Calculated properties

monoclinic MnO(OH)2 (space group C2/m) by r2SCAN+U → cell volume per atom 8.4 Å³/atom
double perovskite Ba2MnMoO6 by r2SCAN+U → cell volume per atom 13.8 Å³/atom; vs observed: volume = 13.69 Å³/atom (diffraction)
tetragonal NaLi2Be2H7 (space group I4/mmm) by DFT (r2SCAN) → cell volume per atom 7.2 Å³/atom
hexagonal Fe6GeAs2 (space group P-62m) by DFT-PBE → cell volume per atom 12.6 Å³/atom
cubic Ni4Be3P (space group Im-3m) by DFT (r2SCAN) → cell volume per atom 9.2 Å³/atom
hexagonal Ba2Zn2GaGe (space group P-6m2) by DFT (r2SCAN) → cell volume per atom 28.2 Å³/atom
monoclinic C5H2NCl5 (space group Cm), nonmagnetic calculation by r2SCAN+D4 → cell volume per atom 18.6 Å³/atom
orthorhombic CsCuCl3 (space group P212121) by r2SCAN+rVV10 → cell volume per atom 30.1 Å³/atom; vs observed: CsCuCl3 (P6122): volume = 26.94 Å³/atom (diffraction)
RbLu2AsS2 (space group P-3m1) by DFT (r2SCAN) → cell volume per atom 25.1 Å³/atom
BaCaSi (space group Pnma) by DFT (r2SCAN) → cell volume per atom 33.0 Å³/atom
orthorhombic NaGe2N3 (space group Cmc21) by DFT (r2SCAN) → cell volume per atom 12.2 Å³/atom
Rb2TlYF6 (space group Fm-3m) by r2SCAN0 → cell volume per atom 21.7 Å³/atom